First-principles data

According to DFT-r2SCAN, Al2BeS4 [I-4] (remark: without LO-TO splitting) has a highest optical phonon frequency at Γ of 545 1/cm.

At the r2SCANh level, CsF3 [R-3m] shows a calculated min. direct gap of 4.02 eV and a D_calc of 4.10 g/cm^3.

According to r2SCAN, averaged at 300 K, Li2N2Th [P-3] has a ⟨mh*⟩ of 1.04 m_0.

At the DFT-HSE06 level, F6HfHg [R-3] shows a calculated Eg of 5.65 eV.

At the r2SCAN, for the best-conducting or the mean polarisation level, NbO3Sr [Pnma] shows a lowest plasmon energy for the electric field along the most conductive direction or averaged over directions of 2.22 eV.

According to DFT-r2SCAN, ScRu2NbTe2 [P-4m2] has a static dielectric constant ε0 of 28.5.

According to r2SCAN+rVV10, Dy4B7N7Cl12 [P3] has an enthalpy of formation of -2.08 eV per atom.

At the r2SCAN+rVV10, averaged at 300 K level, AsMnRb [P4/nmm] shows a ⟨mh*⟩ of 0.83 m_0.

At the PBE, from the optical spectrum level, Rb2C6H [R-3m] (wavelength: 1064, thickness: 10) shows an intraband plasma energy ħω_p of 3.68 eV.

According to r2SCAN+U, layered CoLiO2 (remark: without LO-TO splitting) has a highest optical phonon frequency at Γ of 616 1/cm. In the lab, CoLiO2 (R-3m) shows a highest zone-centre phonon of 595 cm⁻¹ (rhombohedral layered, Raman spectroscopy).

At the DFT-HSE06 level, H2K3Na3Te2 [R-3m] shows a calculated min. direct gap of 3.57 eV.

According to r2SCAN, of the electrons alone, at long wavelengths, SmPO4 [P6222] has a refr. index of 1.667 and a n_max − n_min of 0.097.

At the DFT-HSE06 level, double perovskite Ba2CaMoO6 shows an enthalpy of formation of -2.72 eV per atom.

At the DFT-r2SCAN level, jadeite-type NaAlGe2O6 [C2/c] shows a highest Γ-point phonon frequency without LO–TO splitting of 954 1/cm, a phonon frequency ω of the strongest Raman-active mode with 700 < ω < 1400 cm⁻¹ of 882 1/cm, an absolute Raman efficiency of the dominant line in the 700–1400 cm⁻¹ window of 63.2 10⁻⁹ per cm and steradian, a total Raman scattering efficiency in the 700–1400 cm⁻¹ range (excluding LO modes) of 97.3 10⁻⁹ per cm and steradian and a peak area of the strongest Raman mode in the 700–1400 cm⁻¹ region normalized to the area of the entire spectrum of 20 %.

According to DFT-r2SCAN, Na7P5O16 [P1] has an ion-clamped dielectric constant of 2.17.

According to DFT-r2SCAN, ordered Hf0.5Ti0.5O2 [Pnc2] has a D_calc of 7.13 g/cm^3, a formation energy ΔEcp relative to the most competing phases of 26 meV atom⁻¹ and an atomization energy per atom of 7.27 eV per atom. Experimentally, Hf0.5Ti0.5O2 (Pbcn) has a density of 7.21 g/cm³.

At the r2SCAN+rVV10 level, H3NO3Sb2 [P31m] shows an enthalpy of formation of -0.90 eV per atom.

At the r2SCAN+rVV10 level, Sb2SrZn2 [P-3m1] shows a volume per atom of 26.8 Å³ per atom. When it is measured, the volume is 27.06 Å³/atom (diffraction).

According to DFT-r2SCAN, LiCaAl4 [F-43m] has a volume per atom of 19.9 Å³ per atom.

At the r2SCAN+rVV10 level, F5K5O6Ti3 [P21] shows a D_calc of 3.34 g/cm^3, a formation energy ΔEcp relative to the most competing phases of 41 meV atom⁻¹ and an atomization energy per atom of 5.29 eV per atom.

According to DFT-r2SCAN, Pd2Th2Y [R-3] has a volume per atom of 25.9 Å³ per atom.

According to DFT-r2SCAN, Cu4KSr3 [P-6m2] has a r2SCAN square-wire resistivity ρ (w = 8 nm, T = 300 K) of 27.1 μΩ-cm.

At the DFT-r2SCAN level, Be2W3 [P4/mbm] shows a D_calc of 15.31 g/cm^3, an atomization energy per atom of 6.49 eV per atom and a density of states at the Fermi energy of 0.245 per eV per atom.

At the r2SCAN+rVV10, averaged at 300 K level, Br2Cd3Se2 [P-4m2] shows a ⟨mh*⟩ of 1.01 m_0.

According to DFT-r2SCAN, NaZnScSe3 [R3m] has a volume per atom of 23.0 Å³ per atom.

According to DFT-r2SCAN, As2N4Zn [Fd-3m] has a volume per atom of 10.2 Å³ per atom.

At the DFT-PBEsol level, Mg2Ru2Ge [P4/mbm] shows an enthalpy of formation of -0.19 eV per atom.

According to DFT-r2SCAN, Ba3CCu2N4 [P-4m2] has an enthalpy of formation of -0.61 eV per atom.

At the DD-r2SCANH with spin-orbit coupling level, Al2HgTe4 [I-42m] shows a calculated Eg of 1.75 eV.

According to DFT-r2SCAN, CFKO3Zn [P-6c2] has a D_calc of 3.36 g/cm^3, a formation energy ΔEcp relative to the most competing phases of -34 meV atom⁻¹ and an atomization energy per atom of 4.77 eV per atom.

According to r2SCAN+rVV10, I-Cu2Se4W has a largest principal effective mass of holes of 2.51 m_0, an energy separation between the highest and second-highest valence bands at the VBM k-point of 0.03 eV, a smallest vertical gap to the next band up among states near the conduction band edge of 0.00 eV, a smallest energy separation to the next band among states near the valence band maximum of 0.00 eV and a larger of the average electron and hole effective masses of 1.68 m_0.

According to r2SCAN, of the electrons alone, at long wavelengths, chalcopyrite GeP2Zn has a refr. index of 3.250 and a n_max − n_min of 0.040. As measured, GeP2Zn (I-42d) has a refractive index of 3.1 (chalcopyrite, mid-infrared) and a size of the birefringence of 0.039 (single crystal, positive (ne > no)).